Calculated properties

Calculations on half-Heusler LiMgP in F-43m with PET-OMAD-S (machine-learned potential) yield a volume of 18 Å³ per atom.
With WC, we obtain for quaternary Heusler MnCoNiSn in F-43m a volume of 13 Å³ per atom.
Experiment gives unstrained Ag (Fm-3m) a volume of 16.87 Å³/atom (diffraction). Calculations on 3C-Ag (biaxial ε_∥ = +1.5%, (110) plane) with EAM (force field) yield a volume of 17 Å³ per atom.
Calculations on monoclinic Rb₂NaInI₂Cl₂ in No. 10 with PBEsol yield a volume of 37 Å³ per atom.
Calculations on MgRhCuGa in Pmmm with HISS (remark: doubtful: it relaxed to a cell whose proportions differ from the given one's by over 8%) yield a volume of 14 Å³ per atom.
With HSE06, we obtain for tetragonal Ag₂AuSbTe₄ in No. 121 a volume of 33 Å³ per atom.
With r2SCAN, we obtain for orthorhombic Na₂LiTlI₄ in No. 65 a volume of 35 Å³ per atom.
Calculations on rhombohedral RbHS in No. 160 (under an applied pressure of 3 GPa) with BEEF-vdW yield a volume of 23 Å³ per atom.
With r2SCAN, we obtain for BaSr2In3Sn3H3 in R3 a volume of 26 Å³ per atom.
Calculations on Li7TaO6 in R3 with r²SCAN+rVV10+SOC yield a volume of 9 Å³ per atom.
With HSE06, we obtain for tetragonal Sb₂CrO₂Te₃ in No. 139 a volume of 21 Å³ per atom.
As measured, unstrained Bi4O7 (P-1) has a volume of 15.47 Å³/atom (diffraction). With PBEsol, we obtain for triclinic Bi₄O₇ in No. 2 (biaxial ε_∥ = -1.5%, (100) plane) a volume of 15 Å³ per atom.